{"formula": "ScInSe₃", "sg": "#8", "xc": "PBE", "volume [Å³ per atom]": 26.3}
{"formula": "YScO₃ (yttrium scandate)", "sg": "#194", "case": "-0.8% uniaxial deformation along [11̄00]", "xc": "PBE", "volume [Å³ per atom]": 13.7}
{"formula": "MgBrI", "sg": "#156", "case": "-0.8% uniaxial deformation along [112̄0]", "xc": "PET-MAD-S 1.6+D3(BJ) (machine-learned potential)", "volume [Å³ per atom]": 29.9}
{"formula": "AuIn2Sb2", "sg": "P-3m1", "case": "at 2 GPa", "xc": "PBE", "volume [Å³ per atom]": 24.8}
{"formula": "CoAuCu", "sg": "#156", "case": "at 2.5 gigapascals", "xc": "PET-OMat-S (machine-learned potential)", "volume [Å³ per atom]": 13.7}
{"formula": "Ga2Ta3", "sg": "P4/mbm", "xc": "PBEsol", "volume [Å³ per atom]": 16.2}
{"formula": "Cs₂CrMnF₁₀", "sg": "#26", "xc": "PBE+U", "volume [Å³ per atom]": 18.5}
{"formula": "AgCuGeTe₃", "sg": "#8", "xc": "PBE", "volume [Å³ per atom]": 29.7}
{"formula": "MgSiO₃ (magnesium metasilicate)", "sg": "#44", "case": "Imm2 starting structure", "measured": "MgSiO3 (Pbca): volume = 10.42 Å³/atom (diffraction)", "xc": "PBEsol", "volume [Å³ per atom]": 8.7}
{"formula": "Gd₃CuSi₂", "sg": "#62", "xc": "PBE+U", "volume [Å³ per atom]": 23.0}
{"formula": "Sc₂InAlN₄", "sg": "#12", "xc": "PBE", "volume [Å³ per atom]": 11.2}
{"formula": "CoFeNi₂", "sg": "#99", "case": "+1% uniaxial deformation along [001]", "xc": "PBE", "volume [Å³ per atom]": 11.1}